Simulation summary

crystal, symmetry, system, method, remark, result, measured
Sn, Fm-3m, "neutral single vacancy (V_Sn), 27-atom cell, from the pure elements", GFN1-xTB (tight binding), -, energy of formation 2.00 eV, "Sn (I41/amd): vacancy formation energy = 0.5 eV (polycrystal, cast sample, positron annihilation)"
In2GaAlN4, Cm, -, PBE0@PBE, -, theoretical electronic band gap 2.67 eV, -
YPtSb, F-43m, "Sn incorporated on the Sb sublattice (Sn_Sb), 1 in 8", DFT (PBE), -, a-axis lattice constant 6.621 angstrom; average nearest-neighbor distance at the 4-coordinate dopant site 2.858 angstrom; relative change in volume per atom 0.285 %, -
MoIr, R-3m, -, RPBE, doubtful: it includes the strain energy of another functional's geometry, formation enthalpy -0.09 eV per atom, -
CdNiCl4, C2/m, -, DFT-LDA, -, atomic volume 20.1 Å3/atom, -
WMoSe3Te, P3m1, "neutral Mo vacancy (V_Mo) (next to 3 Se and 3 Te), 36-atom cell", vdW-DF, -, highest spin magnetic moment among all atomic sites 0.027 μB, -
body-centered cubic Ba, -, -, PET-OMAD-S (machine-learned potential), -, atomic volume 58.3 Å3/atom, "volume = 63.44 Å³/atom (300 K, diffraction)"
LaTiGe2, Cmcm, -, r2SCAN meta-GGA, doubtful: it includes the strain energy of another functional's geometry, formation enthalpy -0.75 eV per atom, -
GeSnO4, Cmmm, -, DFT (PBEsol), -, formation enthalpy -1.68 eV per atom, -
Na2MgC2O6, R-3, "Cl incorporated on the O sublattice (Cl_O), 1 in 24", r²SCANh, -, theoretical widest DOS gap near the Fermi level EF 3.427 eV; theoretical HOMO-LUMO gap 3.427 eV; total magnetic moment per cell 1 μB; highest spin magnetic moment among all atomic sites 0.183 μB, -
Zn2Cd3S4Te, I-4m2, "neutral Zn vacancy, 30-atom cell", DFT (PBEsol), -, average outward relaxation of the first-neighbor shell around the defect 0.028 angstrom; largest displacement magnitude among host-lattice atoms 0.271 angstrom, -
TiNbSi4, Amm2, "neutral Si vacancy (V_Si) (site 2 of 4), 30-atom cell, from the pure elements", DFT (PBEsol), -, energy of formation 0.08 eV, -
(10-10)-oriented α-Co surface, P6_3/mmc, 12.8 Å film, DFT (PBEsol), -, net magnetic moment μ 1.65 μB/atom, -
Al, I4/mmm, -, DFT (PBEsol), -, elastic tensor component C33 111.7 GPa; elastic tensor component C44 38.50 GPa; Voigt-Reuss-Hill Poisson ratio ν_VRH 0.328; aggregate compressional wave velocity VP 6.710 km s⁻¹; S-wave velocity of the polycrystalline material 3.393 km s⁻¹; Debye temperature (elastic) 447.5 K, "Al (Fm-3m): Poisson's ratio = 0.345 (293 K, isotropic aggregate), longitudinal speed of sound = 6300 m/s (293 K), transverse speed of sound = 3080 m/s (mean value); Al (phase not stated): Debye temperature = 428 K (mostly from low-temperature calorimetry)"
(11-20)-oriented ilmenite-type LiNbO3 surface, -, 10.4 Å film, DFT (PBEsol), -, IP 7.10 eV, -
ordered Al0.75In0.25As, P-43m, -, vdW-DF-C09, -, highest zone-center phonon frequency of the computed cell 364.4 cm^-1, -
Ti2CSi, Pmm2, under +0.8% of biaxial strain in the (001) plane (on the ordered crystal's own axes), DFT (PBEsol), -, average DOS within approximately ±0.4 eV of the Fermi level 0.639 states/eV per atom, -
β-InSe, P63/mmc, -, HSE06@PBE, -, theoretical electronic band gap 1.07 eV, "band gap = 1.34 eV (single crystal, 17 K, optical absorption edge)"
(11-20)-oriented Ga2AlAs2Sb surface, P3m1, 6.3 Å film, HSE06 hybrid DFT, -, CBM depth below vacuum 4.55 eV, -
PbGeCSi, P3m1, under -2.4% of biaxial strain in the (0001) plane, DFT (PBEsol), -, a-axis lattice constant 3.727 angstrom; unit-cell parameter c 12.62 angstrom, -
(101)-oriented NiIn2 surface, I4/mcm, 6.3 Å film, DFT (PBEsol), doubtful: it includes the strain energy of another functional's geometry, surface energy σ 1.04 J m-2, -
γ-TiCu, P4/nmm, "neutral Ti vacancy, 32-atom cell, Ti-rich", PET-OMAD-S (machine-learned potential), -, energy of formation 2.93 eV, -
BaTiO3, Pm-3m, "Sn incorporated on the Ti sublattice (Sn_Ti), 1 in 8", r2SCAN meta-GGA, doubtful: it includes the strain energy of another functional's geometry, substitution energy E_sub 4.71 eV, -
Zr2GeSiS2, P-4m2, "neutral Zr vacancy, 24-atom cell", DFT (PBEsol), -, average outward relaxation of the first-neighbor shell around the defect -0.010 angstrom; largest displacement magnitude among host-lattice atoms 0.103 angstrom, -